DFT results

According to PBE+D3(BJ), WVS4 (space group P-6m2) has a DOS within ~0.2 eV of EF of 0.308 states/eV per atom, a spin polarization ratio near the Fermi energy of -37.02 % and a largest local spin magnetic moment μ_spin of 0.691 μ_B.
According to PBEsol0, ScInO₃ (space group R32, #155) (-4.5% equibiaxial strain in (0001)) has a calculated Eg of 5.4 eV.
According to PBEsol, ScInNb₂O₈ (space group P2, #3) (sheared by +3% between the [001] and [010] axes) has a strain energy of 2.086 meV atom⁻¹ and a shear component of the stress tensor of 1.837 GPa.
At the LDA level, TaRuC2 (space group P4/mmm) shows a DOS within ~0.2 eV of EF of 0.814 states/eV per atom, a ⟨vF⟩ of 2.474 10⁵ m/s and a largest local spin magnetic moment μ_spin of 0.000 μ_B.
At the HSE06@PBE level, HfZr₃O₈ (space group P1, #1) (-1.5% equibiaxial strain in (001)) shows a calculated Eg of 5.7 eV.
At the PBEsol level, MnRuCo₂Ni₄ (space group Pmm2, #25) shows a density ρ of 9.697 g/cm^3, a mean nearest-neighbour (NN) spacing of 2.474 Å, a lattice parameter a of 3.491 Å, a lattice parameter b of 3.524 Å, a lattice parameter c of 7.080 Å and a mean distance between the ruthenium site and the 12 closest atoms of 2.492 Å.
According to PBE, Zn2MgWO6 (space group I4/m) has a calculated Eg of 1.6 eV.
According to PBEsol, BiAlS3 (space group R3c) has a lowest Γ-point phonon frequency excluding acoustic modes (imaginary reported as negative) of 62.90 cm^-1, an average ε∞ of 10.74 and a static refractive index n(0) averaged over directions of 3.277.
According to r2SCAN, Au₂AgPd (space group P6̄m2, #187) has a DOS within ~0.2 eV of EF of 0.370 states/eV per atom and a ⟨vF⟩ of 8.680 10⁵ m/s.
According to MACE-MPA-0 (machine-learned potential), LiNbS₃ (space group R3̄c, #167) has an average volume per atom of 20 Å³/atom.
According to GFN1-xTB (tight binding), Ge₅Si (space group P2/m, #10) has an average volume per atom of 24 Å³/atom.
According to PBEsol, trigonal tellurium (space group P3₁21, #152) (remark: without LO-TO splitting) has an ω_max(Γ) of 126 cm^-1. In the lab, Te (P3121) shows a highest zone-centre phonon of 142 cm⁻¹ (crystalline tellurium, Raman scattering).
At the rev-vdW-DF2 level, α-quartz silicon(IV) oxide (-2% equibiaxial strain in (0001)) shows a strain energy of 3.136 meV atom⁻¹ and an avg. in-plane stress (+ = tension) of -1.905 GPa.
According to PET-OMat-S (machine-learned potential), In₃BP₄ (space group P4̄3m, #215) has a lowest Γ-point phonon frequency excluding acoustic modes (imaginary reported as negative) of 72.67 cm^-1.
At the PBE level, tetragonal hafnium(IV) oxide (at 20 gigapascals) shows a lattice parameter a of 3.506 Å, a lattice parameter c of 5.011 Å, a density ρ of 11.35 g/cm^3, a mean nearest-neighbour (NN) spacing of 2.059 Å, a shortest bond length from O to its first coordination sphere of 2.059 Å and a maximum distance from O to its first-shell neighbors of 2.059 Å. Experimentally, HfO2 (phase not stated) at ambient pressure has a density of 10.01 g/cm³.
At the PBEsol level, lead hafnium oxide (space group P4mm, #99) shows a density ρ of 10.28 g/cm^3, a mean nearest-neighbour (NN) spacing of 2.134 Å, a lattice parameter a of 4.098 Å, a lattice parameter c of 4.172 Å and a mean distance between the hafnium site and the 5 closest atoms of 2.048 Å.